{"compound": "NaSrCoH4", "space_group": "I-4m2", "method": "r²SCAN", "volume [Å³/atom]": 13.0}
{"compound": "K4O2SZn", "space_group": "Cmmm", "method": "r²SCAN", "volume [Å³/atom]": 23.5}
{"compound": "Li2N2NaNi2", "space_group": "Cmmm", "method": "r2SCAN+rVV10", "volume [Å³/atom]": 12.5}
{"compound": "CsHTl", "space_group": "R-3m", "method": "HSE", "volume [Å³/atom]": 33.3}
{"compound": "Al7Li", "space_group": "Fm-3m", "method": "r²SCAN", "volume [Å³/atom]": 16.0}
{"compound": "kesterite-type Ag2GeSe4Zn", "method": "r2SCAN+rVV10", "volume [Å³/atom]": 24.4}
{"compound": "AuInTh", "space_group": "P-62m", "method": "r²SCAN", "volume [Å³/atom]": 24.6}
{"compound": "Li2TiS3", "space_group": "C2/m", "method": "r2SCAN+rVV10", "volume [Å³/atom]": 16.2}
{"compound": "half-Heusler ScPtSb", "space_group": "F-43m", "method": "HSE06+D3", "volume [Å³/atom]": 20.2}
{"compound": "Al2CaTe4", "space_group": "R-3m", "method": "r2SCAN+rVV10", "volume [Å³/atom]": 32.9}
{"compound": "As2CaCu2Mg", "space_group": "Pnnm", "method": "r²SCAN", "volume [Å³/atom]": 18.4}
{"compound": "HfNTc", "space_group": "P4/nmm", "method": "r²SCAN", "volume [Å³/atom]": 12.6}
{"compound": "BaBeS2", "space_group": "C2/c", "method": "r²SCAN", "volume [Å³/atom]": 22.6}
{"compound": "CHf3N3Zr", "space_group": "Pm-3m", "method": "r²SCAN", "volume [Å³/atom]": 11.9}
{"compound": "CdLi3Sb3Zn2", "space_group": "Imm2", "method": "r²SCAN", "volume [Å³/atom]": 22.4}
{"compound": "bismuth arsenate", "space_group": "P21/c", "method": "r²SCAN", "volume [Å³/atom]": 13.5, "expt.": "volume = 13.35 Å³/atom (diffraction)"}
{"compound": "LiInI", "space_group": "I4/mmm", "method": "r²SCAN", "volume [Å³/atom]": 29.7}
{"compound": "BiFMgO3", "space_group": "Amm2", "method": "r²SCAN", "volume [Å³/atom]": 12.5}
{"compound": "3R beta-copper(I) thiocyanate", "space_group": "R3m", "method": "r²SCAN", "volume [Å³/atom]": 17.0, "expt.": "CuSCN (Pbca): volume = 16.53 Å³/atom (diffraction)"}
{"compound": "In5S2Ta", "space_group": "P-6m2", "method": "r²SCAN", "volume [Å³/atom]": 23.7}
{"compound": "niobium dioxyfluoride", "space_group": "Cm", "method": "r²SCAN", "volume [Å³/atom]": 16.4}
{"compound": "C2NbZr", "space_group": "P63/mmc", "method": "GGA-PBEsol", "volume [Å³/atom]": 11.8}
{"compound": "NaLuPd6O8", "space_group": "Pm-3", "method": "r²SCAN", "volume [Å³/atom]": 11.8}
{"compound": "Y2PtAu", "space_group": "Fm-3m", "method": "GGA-PBE", "volume [Å³/atom]": 22.4}